DFT results

## Ca<sub>2</sub>PtO<sub>4</sub> [Cmmm]
r2SCAN meta-GGA results
electron effective mass: 1.28 electron masses

## MnCo<sub>2</sub>InN [P4/mmm], -0.8% uniaxial strain along [001]
r2SCAN meta-GGA results
remark: doubtful
volume: 11.8 Å³ per atom

## Ba<sub>2</sub>Pd<sub>6</sub>GaAs [R-3m], -1% uniaxial strain along [0001]
r²SCAN+rVV10 results
energy relative to the unstrained cell: 0.503 meV/atom
uniaxial stress, positive in tension: -0.692 GPa

## Zr<sub>3</sub>Hf<sub>2</sub>TiGe<sub>2</sub>P [Ama2]
MACE-MPA-0 (machine-learned potential) results
transverse speed of sound in a polycrystal: 3.067 km/s
elastic Debye temperature: 384.7 K

## Mg<sub>2</sub>CdHgTe<sub>4</sub> [I-4]
r2SCAN meta-GGA results
formation energy: -0.71 eV per atom

## Sr<sub>2</sub>GeO<sub>2</sub>Te<sub>2</sub> [C2/m], at 6 GPa
DFT (PBEsol) results
hole mass (harmonic mean over directions): 0.312 m_e

## IrCu<sub>4</sub>Ag [P3m1], +3% uniaxial strain along [11-20]
HSE06 hybrid DFT results
volume: 13.6 Å³ per atom

## tantalum disulfide [R-3m]
r²SCAN+D3(BJ) results
volume: 19.5 Å³ per atom
observed: TaS2 (Fmm2): volume = 35.06 Å³/atom (diffraction)

## YCoIn<sub>5</sub> [P4/mmm]
TM results
density of states within about 0.2 eV of the Fermi level: 0.340 states/eV per atom

## NbSiSe [P4/nmm], +1.6% biaxial strain in the (001) plane
HSE06+D3(BJ) results
density of states within about 0.2 eV of the Fermi level: 0.288 states/eV per atom

## WRh<sub>2</sub>Al [P4/mmm], -1% biaxial strain in the (100) plane
PET-OMat-S (machine-learned potential) results
volume: 14.0 Å³ per atom

## CaAgSb [P-6m2]
PET-MAD-S 1.6 (machine-learned potential) results
elastic constant C44: 18.47 GPa
Poisson's ratio (Hill average): 0.261
longitudinal speed of sound in a polycrystal: 3.704 km/s
transverse speed of sound in a polycrystal: 2.106 km/s
elastic Debye temperature: 235.0 K

## C<sub>8</sub>H<sub>6</sub>Te<sub>2</sub> [P2<sub>1</sub>/c], at 2 GPa
r²SCAN+D3(BJ) results
calculated band gap: 1.72 eV

## Sr<sub>4</sub>ZnCdSn<sub>4</sub>O<sub>2</sub>S<sub>12</sub> [P-4]
MACE-MPA-0 (machine-learned potential) results
volume: 26.0 Å³ per atom

## AlB<sub>2</sub>N<sub>2</sub>P [P3m1], at 4 GPa
r2SCAN meta-GGA results
calculated smallest direct gap: 1.268 eV

## K<sub>2</sub>CuAuC<sub>4</sub> [P4/mmm]
DFT-LDA results
elastic constant C33: 470.1 GPa
elastic constant C44: 1.35 GPa
Poisson's ratio (Hill average): 0.314

## MoCrRuB<sub>2</sub> [Pnnm]
DFT (PBE) results
lattice constant a: 7.382 Å
lattice constant b: 9.408 Å
lattice constant c: 2.998 Å

## La2Rh2PdGa3 [Amm2]
PET-MAD-S 1.6 (machine-learned potential) results
shear modulus (Hill average): 20.54 GPa
Young's modulus (Hill average): 57.04 GPa
Poisson's ratio (Hill average): 0.388
longitudinal speed of sound in a polycrystal: 3.726 km/s
transverse speed of sound in a polycrystal: 1.592 km/s
elastic Debye temperature: 195.8 K

## C<sub>28</sub>H<sub>22</sub>O<sub>2</sub>S<sub>4</sub> [P2<sub>1</sub>/c], at 1 GPa
r²SCAN+D3(BJ) results
longest distance from H to its first shell of neighbours: 1.090 Å

## Mo<sub>3</sub>Ta<sub>5</sub> [P4/mmm]
DFT-LDA results
volume: 16.3 Å³ per atom

## CaPt<sub>2</sub>ZnSi [P4/nmm]
PET-OMat-S (machine-learned potential) results
lowest optical phonon at the zone centre (negative if imaginary): 51.01 cm⁻¹

## SrHg5Bi4 [P-3m1]
r2SCAN meta-GGA results
calculated band gap: 0.00 eV

## Cu<sub>2</sub>ZnGeTe<sub>4</sub> [Aem2]
MACE-MPA-0 (machine-learned potential) results
volume: 28.4 Å³ per atom

## WC-type niobium nitride, +1.5% shear strain between [11-20] and [1-100]
r2SCAN meta-GGA results
density of states within about 0.2 eV of the Fermi level: 0.086 states/eV per atom
energy relative to the unstrained cell: 1.542 meV/atom
shear stress: 2.882 GPa